Calculated properties

Pb<sub>3</sub>Sr [Pm-3m] / DFT-PBEsol / volume 30.2 Å3/atom; vs expt.: Pb3Sr (P4/mmm): volume 30.84 Å³/atom (diffraction)
CdO<sub>6</sub>Sb<sub>2</sub> [P-31m] / HSE06@PBE / calculated largest energy gap near the Fermi level 3.443 eV / calculated gap between the highest occupied and lowest unoccupied levels 3.443 eV; vs expt.: optical gap 3.48 eV (at an unstated temperature, from a diffuse-reflectance Tauc plot, on a powder)
Rb2PdF3Br [Amm2], (110) surface, 3.6 Å film / DFT-HSE06 (remark: doubtful: the cells may differ in a second way, such as a distortion that only some of them made, so their differences needn't come from the stated change) / ionization energy 6.29 eV
cubic Sc2O3 [Ia-3] / DFT-HSE06 / lattice parameter a 9.824 Å; vs expt.: a = 9.79 Å (D5_3 (bixbyite type))
PdRh<sub>4</sub>, thin (001)-oriented layer, thickness ≈ 14 Å, indexed as {110} in the underlying cubic cell / optB88-vdW / D(E) averaged from about 0.2 eV below to about 0.2 eV above E<sub>F</sub> 1.665 states/eV per atom
PtSSeTe<sub>2</sub>Ti [P1] / optB88-vdW / D(E) averaged from about 0.4 eV below to about 0.4 eV above E<sub>F</sub> 0.277 states/eV per atom
Ga<sub>3</sub>RhSr [I4mm], (100) surface, slab thickness = 13.0 Å / rev-vdW-DF2 / calculated bandgap energy 0.00 eV
Sc2IrPd3Si4 [C222], In substituting for Pd (4-fold site), 1 in 9 / DFT-PBEsol / D(E) averaged from about 0.4 eV below to about 0.4 eV above E<sub>F</sub> 0.434 states/eV per atom
RuTi<sub>3</sub> [Immm], (100) surface, slab thickness = 9.2 Å / SG4 / WF 3.44 eV
Pd2Ni, (001) film, about 12 Å thick ({110} on the underlying cubic axes) / DFT-PBEsol / lattice parameter a 2.692 Å / cell parameter along the b axis 3.667 Å / average nearest-neighbor distance ⟨d<sub>NN</sub>⟩ 2.605 Å / vertical height h between the lowest and highest atoms 10.67 Å
Ga<sub>2</sub>Ge<sub>2</sub>O<sub>7</sub> [P2<sub>1</sub>/c], Ge-site Bi, 1/8 substitution / DFT-r2SCAN / total spin magnetic moment of the cell 1 μB / maximum site-projected spin moment 0.260 μB
Cl<sub>2</sub>Fr<sub>4</sub>O [I4/mmm], (100) surface, slab thickness = 11.6 Å / HISS (remark: doubtful: it includes the strain energy of another functional's geometry) / surface formation energy 0.06 J/m^2